First-principles data

When V2WNb (Fm-3m) is calculated with PET-OMat-S (machine-learned potential), the E_form is 0.00 eV atom⁻¹.

We ran PBEsol on ordered GeS0.2Se0.8 (R-3m) and found that its E_form is -0.24 eV atom⁻¹.

When 2H-gallium monosulfide is calculated with PET-OMat-S (machine-learned potential) (remark: doubtful: it includes the strain energy of another functional's geometry), the E_form is -0.64 eV atom⁻¹. When GaS (P63/mmc) is measured, the formation enthalpy is -210 kJ/mol, or -1.09 eV/atom (298 K, thermochemical tables).

When Fe2NiPdB4 (Pm) is calculated with MACE-MPA-0 (machine-learned potential), the E_form is -0.16 eV atom⁻¹.

When TiTa2NbCo8 (P3m1) is calculated with SevenNet-l3i5 (machine-learned potential), the E_form is -0.27 eV atom⁻¹.

We ran PBE on ordered Sr3Si0.5Ge0.5O (Imm2) and found that its E_form is -1.37 eV atom⁻¹.

We ran PBE on Ga4C (R-3m) and found that its E_form is 0.42 eV atom⁻¹.

We ran PET-OMat-S+D3(BJ) (machine-learned potential) on ordered In0.25Ga0.75Te0.5Se0.5 (P3m1) and found that its E_form is -0.37 eV atom⁻¹.

When ordered AlP0.75As0.25 (Amm2) is calculated with PBE, the E_form is -0.59 eV atom⁻¹.

We ran PBE+U on Cs4MnPd3F12 (R-3m) and found that its E_form is -2.33 eV atom⁻¹.

We ran MACE-MPA-0 (machine-learned potential) on Mg3GeO4 (Cm) (remark: doubtful: it includes the strain energy of another functional's geometry) and found that its E_form is -2.27 eV atom⁻¹.

We ran rSCAN on BaTi2HfO6 (P4/mmm) (remark: doubtful: it includes the strain energy of another functional's geometry) and found that its E_form is -3.01 eV atom⁻¹.